First-principles data

[DFT-PBE] Co2PBr [P-6m2], -1% biaxial strain in the (0001) plane: softest optical mode frequency at q = 0 (negative if unstable) = 31.82 1/cm
[DFT-PBEsol] MnCaSSe [#8]: V/N = 20.6 A^3/atom
[PET-OMat-S (machine-learned potential)] R8 Si [R-3]: V/N = 18.2 A^3/atom; vs experiment: Si (Fd-3m): volume 20.02 Å³/atom (298 K, diffraction)
[DFT-PBE] Au2BaSe2 [#139]: density ρ = 9.202 g/cm^3, ⟨d_NN⟩ = 2.934 Å, lattice parameter a = 4.231 Å, c = 13.89 Å, average Au-site bond length (4 nearest neighbors) = 2.818 Å
[DFT-PBE] Al2NP [P3m1]: lattice parameter a = 3.486 Å, c = 5.798 Å, density ρ = 2.693 g/cm^3, ⟨d_NN⟩ = 2.036 Å
[DFT-PBEsol] VTaN2 [#187]: Voigt–Reuss–Hill shear modulus = 254.0 GPa, E_Hill = 614.0 GPa, elastic constant C11 = 645.2 GPa, elastic constant C12 = 200.3 GPa, elastic constant C13 = 150.5 GPa, elastic constant C33 = 887.2 GPa
[PBE0@PBE] SnPS3 [P21/c], +0.75% biaxial strain in the (001) plane: calculated minimum direct band gap = 3.318 eV
[MS2] A-type yttrium oxide, under biaxial strain of +3% in the (11-20) plane, other dimensions fixed: strain energy = 21.52 meV per atom, ⟨σ_∥⟩ (tension positive) = 8.443 GPa
[DFT-PBEsol] hcp thallium, under biaxial strain of +1% in the (0001) plane, other dimensions fixed (remark: doubtful: the k-mesh, or the interpolation on it, may be too coarse; without LO-TO splitting): ω_max(Γ) = 85 1/cm
[DFT-PBEsol] wurtzite magnesium telluride [#186], +0.5% (0001) biaxial strain: m_e* = 0.16 m_e
[PBE+D3(BJ)] BiSbSe2Te [#160], +1.2% (0001) biaxial strain: softest optical mode frequency at q = 0 (negative if unstable) = 48.93 1/cm
[r2SCAN+rVV10] SnPdTh [#216]: V/N = 25.7 A^3/atom
[DFT-PBE] ordered CdS0.75Se0.25 [#156], pressurized to 8 GPa: softest optical mode frequency at q = 0 (negative if unstable) = 15.47 1/cm
[DFT-r2SCAN] Pt2Ge [#194]: N(E) within ~0.2 eV of E_F = 0.482 states/eV per atom
[DFT (LDA)] wurtzite AlP [P63mc], -3.6% biaxial strain in the (11-20) plane, other dimensions held: m_e* = 0.31 m_e
[DFT-PBEsol] Al3In2Sc2N7 [#160], under biaxial strain of +3% in the (0001) plane, other dimensions fixed: ⟨d_NN⟩ = 2.194 Å, shortest center-to-vertex distance in the Al coordination polyhedron = 2.136 Å, longest Al bond length in the first coordination shell = 2.172 Å
[MACE-MPA-0 (machine-learned potential)] SnHf3O8 [#24]: V/N = 14.2 A^3/atom
[PBE0@PBE] high tridymite (silica), -1.2% (0001) biaxial strain: calculated minimum direct band gap = 7.898 eV; vs experiment: unstrained SiO2 (P42/mnm): optical gap 8.75 eV (single crystal, 290 K, optical absorption threshold)
[HSEsol] ScYN2 [P4/mmm]: calculated E_gap = 0.94 eV
[TPSS] ReHfS3Se [#156], +4.5% shear, axes [1-100] and [0001]: N(E) within ~0.2 eV of E_F = 0.458 states/eV per atom
[DFT-PBE] WTeO6 [#99] (remark: doubtful): reciprocal of the direction-averaged inverse hole effective mass = 1.499 m_e
[DFT-PBEsol] Zr2Hf2Se4Te3S, two-dimensional structure, uniaxial strain of -1% parallel to the shortest primitive vector: resulting in-plane strain in the transverse direction = 0.254 %
[rev-vdW-DF2] thallium iodide [#63]: Voigt–Reuss–Hill shear modulus = 7.21 GPa, E_Hill = 18.74 GPa, ν_VRH = 0.300
[revPBE] Ag3Au3Sn2 [Pm] (remark: doubtful: it includes the strain energy of another functional's geometry): heat of formation = 0.01 eV atom⁻¹